[PET-MAD-S 1.6 (machine-learned potential)] monoclinic Sn₂Si₃C₃ (No. 6), (100) biaxial strain, ε = +0.5% (remark: without LO-TO splitting): highest Γ-point phonon frequency = 1068 1/cm
[r2SCAN] rhombohedral Pt₃Sn₂Pb (No. 155) (remark: without LO-TO splitting): highest Γ-point phonon frequency = 181 1/cm
[PBEsol] orthorhombic Re₅Ga (No. 65), (100) biaxial strain, ε = +3% (remark: without LO-TO splitting): highest Γ-point phonon frequency = 198 1/cm
[Stillinger-Weber (force field)] trigonal ordered Zn₀.₅Hg₀.₅Te (No. 156), (112̄0) biaxial strain, ε = +3% (remark: without LO-TO splitting): highest Γ-point phonon frequency = 262 1/cm
[LDA] HfPdGe (F-43m) (remark: without LO-TO splitting): highest Γ-point phonon frequency = 213 1/cm
[HSE06] Cu4Hg2SiGeS8 (Pm) (remark: without LO-TO splitting): highest Γ-point phonon frequency = 516 1/cm
[HSE06] rhombohedral ordered Ga₀.₄In₀.₄Al₀.₂N (No. 166), lattice parameters set to Sc₂In₂AlN₅ values (remark: without LO-TO splitting): highest Γ-point phonon frequency = 637 1/cm
[PET-OMat-S (machine-learned potential)] tetragonal CdSn₃S₄ (No. 123), lattice parameters set to CdSn₃Se₄ values (remark: without LO-TO splitting): highest Γ-point phonon frequency = 214 1/cm
[r2SCAN] CaC2-type BaO₂ (remark: without LO-TO splitting): highest Γ-point phonon frequency = 911 1/cm; vs expt.: highest zone-centre phonon = 843 cm⁻¹ (powder, Raman)
[r2SCAN] wurtzite InP (No. 186), [11̄00] axis strained uniaxially by +1.5% (remark: without LO-TO splitting): highest Γ-point phonon frequency = 330 1/cm; vs expt.: unstrained InP (zincblende, F-43m): highest zone-centre phonon = 308.2 cm⁻¹ (4.2 K, quoted from earlier work)
[PBEsol] cubic Nb₂CrMn (No. 225) (remark: without LO-TO splitting): highest Γ-point phonon frequency = 269 1/cm
[r2SCAN] orthorhombic Cu₂CdPbO₂Te₂ (No. 42), P = 2 GPa (remark: without LO-TO splitting): highest Γ-point phonon frequency = 487 1/cm
[MACE-MPA-0 (machine-learned potential)] tetragonal SrRuGa (No. 129) (remark: without LO-TO splitting): highest Γ-point phonon frequency = 219 1/cm
[PET-OMAD-S (machine-learned potential)] rhombohedral Ba₂CuSi (No. 160) (remark: without LO-TO splitting): highest Γ-point phonon frequency = 251 1/cm
[r2SCAN] rhombohedral Ga₇P₂As₃Sb₂ (No. 160) (remark: without LO-TO splitting): highest Γ-point phonon frequency = 362 1/cm
[LDA] Na2MgHfTe4 (P2/m) (remark: without LO-TO splitting): highest Γ-point phonon frequency = 236 1/cm